Relaxed structures from a DFT study of Hf on Si's site in ZrSiO4 (I41/amd)

They can include metastable forms and reference structures, such as a clean host or a free molecule. Learned potentials proposed many of the starting structures, and made any amorphous part.

A periodic cell (HfO64Si15Zr16), relaxed in r2SCAN:
96
Lattice="6.6226 -6.6226 5.988 6.6226 6.6226 5.988 -6.6226 -6.6226 5.988" pbc="T T T"
O -1.218 -1.619 2.668
O 1.219 -1.618 2.668
Si 0 -1.648 3.737
Zr 3.36 1.655 3.815
O 3.315 -2.874 4.173
O 3.335 -0.435 4.175
O 0 -2.875 4.801
O -0.001 -0.433 4.82
Zr 0 -4.968 5.24
Si 3.314 -1.654 5.24
O -4.536 -4.969 5.661
O -2.093 -4.967 5.678
O 2.093 -4.968 5.678
O 4.536 -4.966 5.661
O 4.556 1.656 5.696
O 2.108 1.656 5.782
O 2.094 -1.653 6.306
O 4.532 -1.636 6.306
Si -3.32 -4.968 6.743
Si 3.319 -4.968 6.743
Zr 0 -1.671 6.716
Zr 6.623 -1.607 6.665
Zr 6.623 4.917 6.665
Si 3.349 1.655 6.792
O 6.62 -6.314 6.919
O 6.626 -3.62 6.92
O 0 -6.182 7.142
O 0 -3.754 7.143
O 6.623 0.444 7.174
O 6.624 2.867 7.175
O -3.347 -6.187 7.812
O 3.348 -6.187 7.812
O -3.349 -3.75 7.813
O 3.347 -3.75 7.813
O 3.364 0.429 7.849
O 3.366 2.88 7.85
Zr -3.319 -8.271 8.235
Zr 3.319 -8.271 8.235
Si 0 -4.968 8.219
Hf 6.623 -4.968 8.236
Zr 3.32 -1.665 8.234
Si 6.623 1.655 8.249
O -1.225 -8.225 8.618
O 1.225 -8.225 8.619
O -1.225 -1.711 8.618
O 1.225 -1.711 8.618
O 5.405 -1.693 8.655
O 7.841 -1.691 8.656
O -1.211 -4.968 9.293
O 1.211 -4.968 9.293
O 5.409 1.654 9.325
O 7.836 1.654 9.326
O 5.274 -4.968 9.549
O 7.971 -4.973 9.549
Si 0 -8.242 9.676
Si 0 -1.694 9.676
Si 6.623 -1.665 9.725
Zr 3.262 -4.968 9.803
Zr 3.326 1.655 9.751
Zr 9.92 1.655 9.751
O 3.308 -9.496 10.161
O 3.29 -7.058 10.163
O 3.289 -2.877 10.162
O 9.955 -2.877 10.162
O 3.308 -0.439 10.161
O 9.939 -0.439 10.162
O -0.001 -9.482 10.685
O 0.001 -0.453 10.685
O 0 -7.035 10.772
O 0 -2.9 10.772
O 6.624 -2.882 10.806
O 6.623 -0.439 10.79
Zr 0 -11.59 11.125
Si 3.309 -8.277 11.228
Zr 0 -4.968 11.228
Si 3.309 -1.659 11.228
Si 9.937 -1.659 11.228
Zr 6.623 -4.968 11.327
O 2.068 -4.967 11.684
O 4.515 -4.967 11.772
O 2.091 -8.258 12.294
O 4.529 -8.276 12.295
O 2.091 -1.678 12.294
O 4.529 -1.661 12.294
O 8.717 -1.66 12.295
O 11.155 -1.679 12.294
Zr 6.623 -1.642 12.706
Si 3.273 -4.968 12.78
O 6.623 -6.201 13.174
O 6.623 -3.735 13.174
O 3.256 -6.193 13.837
O 3.256 -3.743 13.838
Zr 3.303 -8.287 14.221
Si 6.623 -4.968 14.222
O 5.389 -4.968 15.269
O 7.857 -4.968 15.27

A periodic cell (HfO64Si15Zr16, charge +2), relaxed in r2SCAN with forces of up to 0.36 eV/Å left:
96
Lattice="6.6226 -6.6226 5.988 6.6226 6.6226 5.988 -6.6226 -6.6226 5.988" pbc="T T T"
O -1.243 -1.711 2.692
O 1.197 -1.621 2.69
O 1.446 1.444 3.655
Si -0.025 -1.665 3.768
Zr 3.475 1.573 3.914
O 3.289 -2.919 4.158
O 3.316 -0.493 4.172
O -0.015 -2.905 4.817
O -0.063 -0.482 4.878
Zr 0.007 -4.972 5.232
Si 3.247 -1.7 5.235
O 4.45 -5.069 5.569
O -2.245 -4.947 5.634
O 2.05 -4.974 5.659
O 4.652 1.623 5.731
O 2.199 1.663 5.808
O -4.873 -5.043 6.205
O 2.041 -1.701 6.323
O 4.457 -1.576 6.29
Zr 6.507 -1.521 6.571
Si 3.289 -4.986 6.706
Si -3.325 -5.062 6.804
O 6.193 -3.519 6.826
Zr -0.027 -1.662 6.768
Si 3.437 1.65 6.805
Zr 6.59 4.973 6.817
O -0.03 -6.171 7.117
O -0.019 -3.743 7.148
O 6.721 0.482 7.155
O 6.654 2.916 7.167
O 6.283 -5.927 7.726
O 3.289 -6.195 7.79
O 3.343 -3.759 7.771
O -3.159 -6.236 7.874
O -3.516 -3.818 7.883
O 3.382 0.434 7.865
O 3.438 2.879 7.851
Hf 7.519 -4.263 8.029
Zr -3.31 -8.32 8.223
Zr 3.295 -8.279 8.231
Si 0.041 -4.963 8.21
Zr 3.276 -1.664 8.234
Si 6.657 1.687 8.231
O -1.225 -8.24 8.583
O 1.223 -8.162 8.579
O 7.75 -2.087 8.605
O 5.358 -1.541 8.622
O -1.231 -1.592 8.708
O 1.196 -1.593 8.707
O 5.656 -5.189 8.865
O 1.285 -4.954 9.262
O -1.142 -4.907 9.315
O 5.438 1.642 9.308
O 7.862 1.675 9.304
Si 0.001 -8.175 9.629
Zr 3.359 -4.996 9.65
Si 6.541 -1.729 9.698
Zr 9.914 1.633 9.673
Zr 3.363 1.652 9.676
Si -0.009 -1.56 9.802
O 3.316 -2.874 10.118
O 9.83 -0.476 10.103
O 3.207 -9.538 10.184
O 3.326 -7.085 10.155
O 10.005 -2.901 10.161
O 3.229 -0.403 10.204
O 0.025 -9.416 10.641
O -0.022 -6.972 10.726
O 6.5 -3.001 10.705
O 6.688 -0.503 10.747
O 0.007 -2.808 10.844
O -0.031 -0.361 10.936
Zr -0.169 -11.438 11.144
Si 3.27 -8.305 11.238
Zr 0.111 -4.884 11.205
Si 3.277 -1.667 11.223
Si 9.928 -1.675 11.218
Zr 6.77 -5.053 11.282
O 4.61 -5 11.526
O 2.169 -4.956 11.594
O 4.485 -8.364 12.335
O 2.047 -8.285 12.317
O 4.525 -1.678 12.256
O 8.704 -1.726 12.274
O 2.073 -1.647 12.33
O 11.142 -1.609 12.304
Si 3.409 -4.983 12.647
Zr 6.609 -1.668 12.681
O 6.682 -6.185 13.182
O 6.702 -3.738 13.15
O 3.351 -6.204 13.736
O 3.378 -3.776 13.74
Zr 3.34 -8.262 14.227
Si 6.687 -4.946 14.231
O 5.412 -4.944 15.245
O 7.871 -4.949 15.361

A periodic cell (HfO64Si15Zr16, charge +3, atomic moments summing to 0.9 μB), relaxed in r2SCAN with forces of up to 0.31 eV/Å left:
96
Lattice="6.6226 -6.6226 5.988 6.6226 6.6226 5.988 -6.6226 -6.6226 5.988" pbc="T T T"
O 1.182 -1.569 2.637
O -1.228 -1.661 2.654
Si -0.018 -1.64 3.745
Zr 3.46 1.556 3.907
O 3.28 -2.923 4.146
O 3.284 -0.495 4.175
O -0.006 -2.887 4.784
O -0.042 -0.452 4.85
Zr 0.023 -4.959 5.225
Si 3.235 -1.713 5.227
O 4.486 -5.087 5.589
O -2.22 -4.973 5.605
O 2.072 -4.964 5.662
O 4.638 1.601 5.721
O 2.19 1.64 5.779
O -4.853 -5.05 6.23
O 2.045 -1.716 6.327
O 4.458 -1.62 6.275
Zr 6.482 -1.532 6.564
Si 3.307 -4.998 6.716
Zr -0.016 -1.65 6.747
Si -3.278 -5.092 6.782
Si 3.419 1.635 6.793
Zr 6.603 4.86 6.768
O 6.239 -3.592 6.858
O -0.036 -6.162 7.108
O -0.035 -3.73 7.138
O 6.725 0.441 7.149
O 6.656 2.863 7.15
O 3.291 -6.204 7.804
O -3.419 -3.812 7.843
O 3.372 -3.779 7.791
O 3.38 0.415 7.849
O 3.429 2.866 7.835
O -3.149 -6.243 7.876
Hf 7.719 -4.059 7.998
O 6.067 -5.654 8.053
Zr -3.309 -8.327 8.213
Zr 3.291 -8.285 8.22
Si 0.01 -4.954 8.195
Zr 3.276 -1.684 8.239
Si 6.667 1.642 8.227
O -1.23 -8.244 8.578
O 1.219 -8.178 8.576
O 7.781 -2.04 8.624
O 5.374 -1.565 8.613
O -1.208 -1.573 8.703
O 1.208 -1.595 8.7
O 5.496 -5.193 9.175
O 1.24 -4.954 9.261
O -1.167 -4.915 9.308
O 5.447 1.63 9.293
O 7.87 1.664 9.297
Si -0.005 -8.188 9.618
O 8.025 -5.082 9.577
Zr 3.272 -5.005 9.689
Si 6.545 -1.698 9.709
Zr 3.382 1.635 9.657
Zr 9.917 1.63 9.689
Si 0.011 -1.56 9.796
O 3.309 -2.884 10.121
O 10.002 -2.906 10.146
O 9.856 -0.473 10.108
O 3.233 -9.555 10.171
O 3.282 -7.101 10.17
O 3.238 -0.412 10.192
O 0.006 -9.42 10.646
O -0.032 -6.991 10.724
O 6.517 -2.951 10.735
O 6.692 -0.467 10.74
O 0.01 -2.833 10.817
O -0.01 -0.375 10.947
Zr -0.14 -11.44 11.1
Si 3.263 -8.332 11.239
Zr 0.083 -4.917 11.19
Si 3.286 -1.672 11.215
Si 9.934 -1.684 11.211
Zr 6.752 -5.009 11.28
O 2.139 -4.965 11.611
O 4.588 -4.994 11.553
O 2.039 -8.375 12.327
O 4.492 -8.336 12.323
O 2.079 -1.674 12.315
O 4.527 -1.673 12.256
O 8.713 -1.718 12.272
O 11.156 -1.627 12.29
Si 3.388 -4.98 12.659
Zr 6.615 -1.653 12.671
O 6.702 -3.735 13.143
O 6.682 -6.178 13.165
O 3.332 -6.205 13.742
O 3.358 -3.778 13.751
Zr 3.393 -8.232 14.233
Si 6.69 -4.946 14.215
O 5.417 -4.946 15.236
O 7.871 -4.951 15.35

A periodic cell (HfO64Si15Zr16, charge +3, atomic moments summing to 0.8 μB), relaxed in r2SCAN with forces of up to 0.41 eV/Å left:
96
Lattice="6.6226 -6.6226 5.988 6.6226 6.6226 5.988 -6.6226 -6.6226 5.988" pbc="T T T"
O -1.249 -1.7 2.68
O 1.174 -1.581 2.659
Si -0.033 -1.645 3.76
Zr 3.455 1.561 3.913
O 3.281 -2.923 4.147
O 3.282 -0.493 4.179
O -0.004 -2.884 4.808
O -0.079 -0.438 4.849
Zr 0.022 -4.964 5.226
Si 3.233 -1.712 5.231
O 4.482 -5.09 5.597
O -2.204 -4.965 5.621
O 2.067 -4.959 5.663
O 4.64 1.603 5.727
O 2.2 1.644 5.802
O -4.83 -5.02 6.187
O 2.04 -1.712 6.33
O 4.453 -1.613 6.282
Zr 6.489 -1.532 6.569
Si 3.298 -5 6.715
Si -3.28 -5.075 6.786
O 6.236 -3.566 6.842
Zr -0.025 -1.659 6.759
Si 3.434 1.634 6.81
Zr 6.584 4.894 6.788
O -0.032 -6.164 7.112
O -0.033 -3.734 7.148
O 6.722 0.451 7.156
O 6.653 2.877 7.158
O 3.269 -6.208 7.801
O 6.272 -5.905 7.795
O 3.376 -3.787 7.801
O -3.177 -6.235 7.876
O -3.453 -3.812 7.86
O 3.385 0.417 7.865
O 3.434 2.864 7.852
Hf 7.664 -4.134 7.997
Zr -3.319 -8.325 8.217
Zr 3.283 -8.294 8.227
Si 0.007 -4.958 8.202
Zr 3.275 -1.677 8.244
Si 6.665 1.654 8.232
O -1.237 -8.231 8.579
O 1.212 -8.171 8.579
O 7.768 -2.08 8.624
O 5.367 -1.565 8.618
O -1.219 -1.581 8.706
O 1.2 -1.603 8.706
O 5.628 -5.221 8.76
O 1.241 -4.951 9.271
O -1.17 -4.919 9.313
O 5.448 1.633 9.306
O 7.871 1.667 9.3
Si -0.012 -8.179 9.623
O 8.01 -5.106 9.611
Zr 3.26 -5.009 9.676
Si 6.54 -1.725 9.709
Zr 3.378 1.638 9.679
Zr 9.919 1.631 9.684
Si -0.001 -1.563 9.802
O 3.303 -2.886 10.125
O 9.839 -0.475 10.109
O 3.216 -9.55 10.183
O 3.297 -7.095 10.164
O 10.002 -2.908 10.156
O 3.232 -0.413 10.2
O 0.002 -9.417 10.64
O -0.032 -6.984 10.729
O 6.488 -2.988 10.726
O 6.693 -0.492 10.744
O -0.002 -2.827 10.831
O -0.018 -0.371 10.944
Zr -0.141 -11.438 11.113
Si 3.262 -8.322 11.242
Zr 0.083 -4.907 11.207
Si 3.275 -1.674 11.222
Si 9.923 -1.684 11.216
Zr 6.78 -5.015 11.328
O 4.599 -5.003 11.513
O 2.15 -4.968 11.604
O 2.04 -8.332 12.327
O 4.488 -8.348 12.33
O 2.069 -1.669 12.325
O 4.518 -1.673 12.26
O 8.7 -1.734 12.273
O 11.14 -1.619 12.3
Si 3.407 -4.983 12.645
Zr 6.604 -1.651 12.677
O 6.687 -6.18 13.183
O 6.702 -3.738 13.158
O 3.354 -6.203 13.736
O 3.378 -3.78 13.738
Zr 3.369 -8.242 14.234
Si 6.691 -4.946 14.235
O 5.417 -4.946 15.247
O 7.873 -4.951 15.36

A periodic cell (HfO168Si41Zr42), relaxed in r2SCAN with forces of up to 0.10 eV/Å left:
252
Lattice="-13.2452 0 5.988 -6.6226 -13.2452 0 3.3113 3.3113 14.9701" pbc="T T T"
O -4.528 -8.248 0.306
Si -3.308 -4.967 0.746
O -6.628 -12.94 0.934
O -6.626 -10.237 0.927
O -9.905 -12.808 1.827
O -3.312 -6.187 1.819
O -3.307 -3.746 1.819
Hf -6.629 -11.586 2.245
Si -6.62 -4.948 2.245
Zr -3.3 -1.65 2.246
O -7.842 -8.308 2.663
O -5.406 -8.306 2.662
O -5.393 -1.647 2.673
O -1.216 -1.628 2.665
O -12.055 -11.59 3.326
O -7.838 -4.961 3.317
O -5.4 -4.958 3.315
O -7.977 -11.59 3.56
Si -6.623 -8.282 3.738
Zr -9.93 -4.971 3.74
Zr -3.31 -4.965 3.738
Si -6.613 -1.652 3.745
Zr -9.993 -11.589 3.825
O -9.963 -9.494 4.184
O -9.926 -7.059 4.17
O -3.322 -7.056 4.167
O -9.917 -2.879 4.158
O -3.301 -2.875 4.168
O -3.338 -0.439 4.184
O -13.25 -9.509 4.817
O -6.624 -9.5 4.823
O -13.243 -7.075 4.813
O -6.623 -7.058 4.805
O -6.615 -2.873 4.814
O -6.622 -0.435 4.82
O 0 -0.435 4.824
Zr -13.273 -11.594 5.25
Si -9.94 -8.272 5.249
Zr -13.243 -5 5.237
Zr -6.623 -4.965 5.233
Si -9.925 -1.66 5.231
Si -3.314 -1.661 5.247
Zr -6.626 -11.59 5.343
O -17.787 -11.59 5.655
O -15.349 -11.591 5.676
O -11.188 -11.587 5.701
O -11.153 -4.97 5.662
O -8.714 -4.965 5.662
O -4.533 -4.963 5.658
O -2.09 -4.963 5.658
O -8.737 -11.585 5.78
O -15.337 -8.29 6.309
O -11.158 -8.269 6.323
O -8.719 -8.281 6.321
O -4.531 -8.282 6.316
O -11.147 -1.684 6.296
O -4.532 -1.665 6.32
O -2.093 -1.65 6.318
O -8.711 -1.647 6.31
Si -16.573 -11.589 6.743
Zr -13.249 -8.289 6.742
Zr -6.627 -8.271 6.735
Si -9.934 -4.964 6.735
Si -3.311 -4.963 6.727
Zr -13.241 -1.713 6.659
Zr -6.623 -1.659 6.741
Si -9.977 -11.584 6.791
O -13.25 -10.374 7.171
O -6.628 -10.363 7.194
O -13.247 -6.208 7.163
O -6.629 -6.187 7.152
O -13.244 -3.777 7.157
O -6.631 -3.748 7.154
O -6.627 0.432 7.172
O -0.003 0.43 7.194
O -16.596 -10.37 7.815
O -9.935 -6.182 7.81
O -3.311 -6.183 7.796
O -9.936 -3.744 7.807
O -3.311 -3.744 7.801
O -9.97 0.437 7.816
O -9.981 -10.361 7.854
O -3.358 0.437 7.851
Si -13.237 -11.594 8.243
Zr -16.565 -8.282 8.232
Zr -9.94 -8.271 8.246
Zr -3.31 -8.275 8.229
Si -13.246 -4.988 8.233
Si -6.63 -4.968 8.225
Zr -9.939 -1.65 8.233
Zr -3.314 -1.649 8.241
Si 0 1.657 8.26
O -14.472 -8.286 8.661
O -12.031 -8.281 8.666
O -7.846 -8.274 8.659
O -5.405 -8.275 8.656
O -7.847 -1.655 8.658
O -5.407 -1.657 8.66
O -1.218 -1.657 8.656
O -12.026 -1.628 8.652
O -14.449 -11.591 9.316
O -12.023 -11.589 9.321
O -14.465 -4.977 9.303
O -12.026 -4.978 9.305
O -7.847 -4.967 9.3
O -5.407 -4.968 9.288
O -1.223 1.656 9.321
O 1.23 1.657 9.309
O -18.523 -11.592 9.546
Si -13.253 -8.282 9.734
Si -6.625 -8.278 9.729
Zr -9.936 -4.962 9.729
Zr -3.311 -4.953 9.701
Si -13.243 -1.652 9.727
Si -6.627 -1.653 9.731
Si 0.003 -1.656 9.727
Zr -16.507 -11.59 9.812
Zr -9.936 -11.582 9.755
O -3.314 -7.048 10.136
O -3.311 -2.86 10.141
O -16.533 -9.494 10.17
O -9.93 -9.49 10.173
O -9.936 -7.052 10.159
O -9.942 -2.876 10.156
O -9.906 -0.44 10.17
O -3.306 -0.426 10.165
O -13.248 -9.499 10.811
O -6.626 -9.497 10.802
O -13.253 -7.061 10.803
O -6.627 -7.057 10.8
O -13.243 -2.877 10.793
O -6.63 -2.873 10.8
O -6.623 -0.435 10.806
O 0.003 -0.437 10.799
Si -16.556 -8.271 11.232
Si -9.935 -8.267 11.235
Si -3.317 -8.272 11.196
Zr -13.244 -4.969 11.222
Zr -6.625 -4.964 11.215
Si -9.929 -1.661 11.235
Si -3.308 -1.65 11.226
Zr -6.6 1.655 11.235
Zr 0.006 1.653 11.228
O -8.716 -4.966 11.648
O -4.535 -4.913 11.604
O -2.087 -4.915 11.604
O -15.304 -11.593 11.684
O -11.154 -4.967 11.651
O -4.52 1.664 11.663
O -2.083 1.665 11.662
O -17.758 -11.593 11.766
O -15.337 -8.266 12.305
O -11.154 -8.269 12.306
O -8.714 -8.267 12.307
O -4.542 -8.272 12.263
O -11.149 -1.653 12.307
O -8.711 -1.667 12.308
O -2.087 -1.651 12.296
O -4.528 -1.648 12.296
Zr -13.245 -8.277 12.727
Zr -6.631 -8.276 12.724
Si -9.934 -4.969 12.721
Si -3.311 -4.922 12.666
Zr -13.243 -1.662 12.723
Zr -6.62 -1.659 12.724
Zr 0.004 -1.658 12.719
Si -3.299 1.668 12.733
Si -9.891 1.652 12.773
O -6.611 -10.371 13.144
O -13.237 -6.186 13.142
O -6.618 -6.185 13.139
O -13.238 -3.747 13.141
O -6.63 -3.747 13.138
O -0.004 0.434 13.142
O -13.225 -10.369 13.155
O -6.602 0.434 13.153
O -3.312 -6.164 13.676
O -16.503 -10.368 13.83
O -9.925 -10.359 13.802
O -9.932 -6.188 13.795
O -9.932 -3.752 13.795
O -3.31 -3.715 13.76
O -9.88 0.427 13.833
O -3.302 0.446 13.799
Zr -3.317 -8.276 14.113
Zr -9.936 -8.272 14.227
Si -13.238 -4.967 14.213
Si -6.627 -4.965 14.212
Zr -9.927 -1.667 14.229
Zr -3.306 -1.63 14.217
Si -6.602 1.655 14.224
Si 0.002 1.652 14.215
O -14.464 -8.274 14.644
O -12.026 -8.276 14.648
O -5.403 -8.277 14.637
O -12.022 -1.66 14.644
O -7.833 -1.669 14.647
O -5.395 -1.658 14.643
O -1.216 -1.65 14.643
O -7.845 -8.277 14.656
O -14.461 -4.966 15.276
O -12.021 -4.967 15.289
O -7.842 -4.977 15.29
O -5.406 -4.94 15.277
O 1.222 1.626 15.28
O -7.818 1.653 15.296
O -5.384 1.656 15.297
O -1.214 1.667 15.292
Zr -3.312 -4.909 15.634
Si -13.247 -8.278 15.718
Si -6.62 -8.279 15.723
Zr -9.93 -4.973 15.716
Si -6.613 -1.664 15.718
Zr -9.915 1.641 15.719
Zr -3.299 1.666 15.726
O -16.559 -9.503 16.137
O -9.942 -9.494 16.149
O -9.944 -7.059 16.147
O -9.93 -2.892 16.141
O -3.308 -2.847 16.137
O -9.929 -0.458 16.143
O -3.307 -0.416 16.146
O -13.246 -9.499 16.788
O -13.248 -7.057 16.788
O -6.595 -7.061 16.798
O -13.24 -2.875 16.786
O -6.613 -2.882 16.791
O -6.612 -0.443 16.788
Si -9.955 -8.276 17.22
Zr -13.242 -4.965 17.203
Zr -6.616 -4.974 17.216
Si -9.93 -1.674 17.215
Zr -6.607 1.651 17.208
O -11.151 -4.976 17.638
O -8.711 -4.978 17.64
O -11.15 1.602 17.608
O -8.701 1.602 17.605
O -4.521 1.662 17.644
O -15.336 -8.272 18.25
O -11.175 -8.278 18.29
O -11.15 -1.675 18.286
O -8.709 -1.678 18.285
Zr -13.252 -8.279 18.71
Si -9.932 -4.981 18.71
Si -9.926 1.609 18.667
O -13.254 -6.185 19.129
O -13.233 -3.747 19.125
O -6.627 2.873 19.13
O -9.928 2.855 19.672
O -9.926 0.399 19.755
Si -13.24 -4.964 20.2
O -12.023 -1.662 20.631

A periodic cell (HfO168Si41Zr42, charge +2), relaxed in r2SCAN:
252
Lattice="-13.2452 0 5.988 -6.6226 -13.2452 0 3.3113 3.3113 14.9701" pbc="T T T"
O -4.567 -8.305 0.34
Si -3.32 -4.976 0.749
O -9.967 -12.804 1.801
O -6.947 -12.544 1.753
O -3.346 -6.211 1.815
O -3.315 -3.764 1.827
Hf -5.714 -10.892 2.05
Si -6.617 -4.926 2.246
Zr -3.319 -1.669 2.246
O -5.481 -8.715 2.63
O -7.871 -8.183 2.625
O -1.217 -1.719 2.695
O -5.401 -1.642 2.676
O -7.574 -11.788 2.894
O -11.994 -11.58 3.321
O -7.835 -4.962 3.318
O -5.399 -4.946 3.317
Zr -9.913 -11.603 3.66
Si -6.693 -8.355 3.716
Zr -3.313 -4.96 3.747
Zr -9.934 -4.959 3.753
Si -6.619 -1.647 3.751
O -9.889 -9.509 4.12
O -3.378 -7.093 4.139
O -3.282 -0.437 4.137
O -9.957 -7.06 4.155
O -3.318 -2.876 4.165
O -9.945 -2.843 4.188
O -6.732 -9.618 4.736
O -13.255 -9.506 4.811
O -13.256 -7.068 4.823
O -6.537 -7.129 4.759
O -6.615 -2.874 4.815
O -6.622 -0.423 4.821
O -0.022 -0.471 4.866
Si -9.922 -8.294 5.208
Zr -13.242 -4.958 5.24
Zr -6.618 -4.981 5.217
Si -3.296 -1.648 5.23
Zr -6.475 -11.673 5.31
Zr -13.204 -11.591 5.253
Si -9.948 -1.627 5.268
O -8.648 -11.612 5.514
O -15.481 -11.557 5.637
O -11.104 -11.586 5.624
O -4.53 -4.974 5.65
O -2.093 -4.983 5.646
O -11.154 -4.959 5.67
O -8.711 -4.98 5.652
O -18.107 -11.659 6.213
O -15.371 -8.345 6.332
O -11.142 -8.316 6.284
O -8.693 -8.269 6.272
O -4.531 -8.338 6.312
O -8.713 -1.656 6.322
O -2.076 -1.671 6.302
O -4.521 -1.628 6.295
O -11.159 -1.608 6.361
Si -9.838 -11.59 6.653
Zr -13.232 -8.279 6.716
Zr -6.614 -8.301 6.729
Si -9.927 -4.977 6.731
Si -3.31 -4.966 6.721
Zr -6.614 -1.668 6.733
Si -16.556 -11.681 6.808
Zr -13.26 -1.698 6.821
O -13.244 -10.38 7.14
O -6.627 -6.206 7.121
O -6.623 -3.763 7.133
O -6.622 0.449 7.144
O -6.574 -10.382 7.169
O -13.248 -6.193 7.153
O -13.241 -3.75 7.171
O 0.062 0.425 7.198
O -9.831 -10.373 7.737
O -3.213 0.447 7.744
O -9.932 -6.205 7.79
O -3.316 -6.182 7.795
O -9.928 -3.76 7.807
O -3.307 -3.736 7.783
O -16.755 -10.438 7.887
O -9.789 0.394 7.894
Si -13.189 -11.588 8.229
Zr -16.52 -8.263 8.248
Zr -9.918 -8.29 8.2
Si -13.247 -4.985 8.236
Si -6.63 -4.986 8.201
Zr -3.291 -1.634 8.209
Zr -3.293 -8.262 8.253
Zr -9.902 -1.691 8.269
Si 0.072 1.657 8.26
O -14.464 -8.302 8.646
O -12.025 -8.301 8.628
O -7.824 -8.285 8.631
O -5.385 -1.627 8.637
O -5.384 -8.273 8.66
O -7.816 -1.671 8.651
O -1.197 -1.656 8.66
O -12.023 -1.621 8.679
O -14.387 -11.561 9.325
O -11.95 -11.588 9.269
O -14.475 -4.988 9.294
O -12.025 -4.981 9.297
O -7.846 -4.978 9.28
O -5.409 -4.98 9.265
O -1.158 1.659 9.313
O 1.284 1.674 9.34
O -18.411 -11.776 9.665
Zr -9.864 -11.581 9.684
Si -13.231 -8.297 9.718
Si -6.614 -8.275 9.718
Zr -9.935 -4.992 9.724
Zr -3.316 -4.925 9.683
Si -6.595 -1.641 9.722
Si 0.018 -1.644 9.741
Si -13.241 -1.664 9.757
Zr -16.389 -11.663 9.942
O -9.923 -9.502 10.117
O -9.94 -7.073 10.127
O -3.309 -2.833 10.123
O -3.287 -0.403 10.123
O -16.493 -9.519 10.171
O -3.255 -7.013 10.168
O -9.932 -2.907 10.171
O -9.845 -0.486 10.218
O -13.227 -9.509 10.798
O -6.618 -9.488 10.8
O -13.245 -7.07 10.778
O -6.635 -7.052 10.784
O -13.215 -2.898 10.807
O -6.603 -2.862 10.785
O -6.605 -0.42 10.797
O 0.03 -0.426 10.814
Si -16.556 -8.295 11.233
Si -9.946 -8.288 11.199
Si -3.264 -8.227 11.241
Zr -13.236 -4.98 11.22
Zr -6.635 -4.952 11.189
Si -3.298 -1.617 11.203
Zr -6.521 1.658 11.246
Zr 0.038 1.662 11.249
Si -9.907 -1.711 11.27
O -11.155 -4.979 11.644
O -8.721 -4.978 11.639
O -4.544 -4.875 11.577
O -2.084 -4.847 11.58
O -4.477 1.677 11.639
O -2.049 1.675 11.641
O 2.12 1.744 11.734
O -17.667 -11.577 11.848
O -15.231 -11.606 11.753
O -15.335 -8.25 12.299
O -11.159 -8.288 12.274
O -8.729 -8.277 12.274
O -4.532 -8.223 12.267
O -11.133 -1.663 12.329
O -8.691 -1.692 12.338
O -4.517 -1.604 12.28
O -2.079 -1.614 12.28
Si -3.315 -4.851 12.617
Zr -13.241 -8.28 12.709
Zr -6.671 -8.274 12.687
Si -9.937 -4.966 12.718
Zr -13.228 -1.685 12.747
Zr 0.005 -1.653 12.734
Zr -6.606 -1.645 12.724
Si -3.263 1.69 12.714
Si -9.808 1.659 12.861
O -13.232 -6.196 13.134
O -6.621 -6.176 13.13
O -13.236 -3.761 13.14
O -6.674 -3.731 13.102
O -13.207 -10.365 13.169
O -6.634 -10.365 13.153
O -6.569 0.443 13.173
O 0.034 0.438 13.166
O -3.294 -6.095 13.627
O -3.33 -3.66 13.727
O -9.907 -10.345 13.793
O -9.944 -6.186 13.789
O -9.936 -3.75 13.799
O -3.283 0.474 13.79
O -16.429 -10.353 13.898
O -9.824 0.431 13.901
Zr -3.477 -8.126 14.142
Zr -9.94 -8.262 14.204
Si -13.239 -4.979 14.209
Si -6.684 -4.938 14.178
Zr -3.302 -1.576 14.201
Si -6.589 1.663 14.247
Si 0.014 1.664 14.23
Zr -9.91 -1.657 14.259
O -14.448 -8.266 14.638
O -12.011 -8.27 14.631
O -7.872 -8.252 14.631
O -5.471 -8.343 14.573
O -1.219 -1.646 14.638
O -12.003 -1.66 14.665
O -5.381 -1.654 14.656
O -7.82 -1.641 14.662
O -5.467 -4.834 15.237
O -14.46 -4.968 15.271
O -12.029 -4.966 15.292
O -7.877 -4.968 15.278
O -7.795 1.661 15.348
O -5.37 1.671 15.315
O -1.207 1.651 15.3
O 1.225 1.672 15.323
Zr -3.415 -4.828 15.556
Si -13.227 -8.27 15.694
Si -6.647 -8.278 15.691
Zr -9.949 -4.96 15.716
Si -6.604 -1.636 15.729
Zr -3.298 1.688 15.723
O -3.717 -6.824 15.817
Zr -9.885 1.679 15.81
O -9.921 -9.482 16.148
O -9.931 -7.044 16.148
O -3.263 -2.835 16.149
O -3.314 -0.397 16.146
O -16.506 -9.456 16.183
O -9.925 -2.866 16.163
O -9.922 -0.414 16.205
O -13.212 -9.478 16.788
O -13.222 -7.053 16.776
O -6.603 -7.053 16.754
O -13.229 -2.863 16.805
O -6.635 -2.85 16.807
O -6.601 -0.419 16.811
Si -9.902 -8.262 17.211
Zr -13.251 -4.94 17.197
Zr -6.645 -4.939 17.188
Si -9.929 -1.651 17.242
Zr -6.609 1.657 17.244
O -11.171 -4.972 17.649
O -8.724 -4.969 17.641
O -8.699 1.743 17.73
O -4.534 1.685 17.662
O -11.115 -8.267 18.3
O -11.146 -1.657 18.319
O -8.713 -1.649 18.319
O -15.319 -8.25 18.361
Zr -13.184 -8.266 18.619
Si -9.944 -4.969 18.71
Si -9.92 1.748 18.816
O -13.323 -6.219 19.144
O -13.25 -3.765 19.155
O -6.653 2.935 19.189
O -9.923 0.487 19.844
O -9.948 2.947 19.954
Si -13.28 -4.994 20.216
O -12.022 -1.668 20.653
